| Compound | Symmetry | Theory | Result | observed |
|---|---|---|---|---|
| Mg2ZnAs2 | P3m1 | AMSET without the carriers' screening of phonons (r2SCAN's bands fitted to HSE06's, with spin-orbit coupling) | relative contribution of polar optical phonons to hole scattering in the pure crystal at 900 K 93 %; best-to-worst-axis S²σ ratio at 900 K from AMSET, at the hole concentration that maximises the best-axis S²σ 1.3; maximum p-type power factor along the best axis at 900 K from AMSET 17.4 μW/(cm K²); p-type conductivity at p = 10¹⁹ cm⁻³ and 900 K (AMSET) 15 S/cm; μ<sub>p</sub> from AMSET at 900 K and 10¹⁹ holes/cm³ 9 cm²/Vs | - |
| Co<sub>3</sub>NiSi<sub>8</sub> | Pm-3m | phonons alone in r2SCAN, at 300 K | electronic mean free path ℓ at T = 300 K from r²SCAN, with any spin–orbit coupling correction included 15.3 nm; r2SCAN electron-phonon resistivity at 300 K, SOC-corrected where applicable 8.55 uOhm cm | - |
| ordered In<sub>1.5</sub>Ga<sub>0.5</sub>O<sub>3</sub> | R-3 | an optimally tuned hybrid (PBE-based) | tuned short-range Fock exchange fraction α 22.8 %; WF spread Ω for the orbital used to tune the hybrid 1.40 Å² | - |
| RbF·H<sub>2</sub>O | Pnma | the Bethe-Salpeter equation (on r2SCAN's bands) | S<sub>1</sub> exciton binding energy (BSE) 1.695 eV; exciton singlet–triplet splitting 337.3 meV; oscillator strength f of the lowest-energy bright exciton, maximized over light polarization 2.9 per nm³; total oscillator strength f<sub>tot</sub> of the first bright exciton 0.96 per nm³; offset above S<sub>1</sub> of the lowest singlet exciton that is not optically dark 0.000 meV; splitting between the lowest singlet and the lowest bright exciton 0.000 meV | - |
| PbBe2GeSb4 | #82 | DFT (r2SCAN) | density ρ 5.96 g/cc; energy above the lowest-energy combination of other phases 62 meV atom⁻¹; cohesive energy 3.02 eV atom⁻¹; density of states at the Fermi energy 0.05 per eV per atom | - |
| ordered Mg<sub>0.25</sub>Cd<sub>0.25</sub>Zn<sub>0.5</sub>Te | I-42m | hybrid DFT (HSE06) | theoretical min. direct gap 2.18 eV | - |
| Rb<sub>2</sub>AgLuF<sub>6</sub> | I4/m | hybrid DFT (HSE06) | high-frequency dielectric constant 2.14; min ω<sub>opt</sub>(Γ) -25 cm⁻¹; top of the phonon spectrum at Γ with the LO–TO correction applied 493 cm⁻¹ | - |
| BaCuScS<sub>3</sub> | Cmcm | DD-r2SCANH with spin-orbit coupling | bandgap difference (lowest direct − fundamental, DD-r2SCANH) 0.20 eV | - |
| LaMg<sub>4</sub>Ag<sub>2</sub> | I4/mmm | DFT (r2SCAN) | theoretical energy band gap 0.0 eV | - |
| CoGa2O4 | Fd-3m | r2SCAN+U | shear modulus G 81 GPa; E 214 GPa | - |
| rock-salt ZrN | Fm-3m | DFT (PBEsol) | electrical resistivity due to phonon scattering at 300 K along the least resistive direction 11.10 uOhm cm; maximum-to-minimum directional resistivity ratio 1.00; phonon contribution to the electrical resistivity at 77 K (Ziman formula) 0.92 uOhm cm; temperature coefficient of resistivity (TCR) due to electron-phonon scattering at 300 K 0.436 % per K; Drude transport lifetime τ<sub>tr</sub> at T = 300 K 5.5 fs; Drude plasma frequency ω<sub>p</sub> from PBEsol 8.92 eV | ZrN (Fm-3m): plasma energy = 7.66 eV (film, 295 K, Drude-Lorentz fit to published optical spectra) |
| MgIn2S4 | Imma | DFT (r2SCAN) | shear modulus G 29 GPa; E 77 GPa | - |
| Ti<sub>3</sub>Au | Cmcm | r2SCAN, from the optical spectrum | ħω_p (Drude) 1.88 eV | - |
| V<sub>3</sub>N<sub>2</sub> | R-3c | anisotropic Eliashberg theory in PBEsol | critical temperature within the anisotropic Migdal–Eliashberg formalism 5.5 K | - |
| SbSiTe3 | #148 | DFT (r2SCAN) | shear modulus G 10 GPa; E 25 GPa | - |
| KSmO<sub>2</sub> | R-3m | DFT (r2SCAN) | shear modulus G 49 GPa; E 123 GPa | - |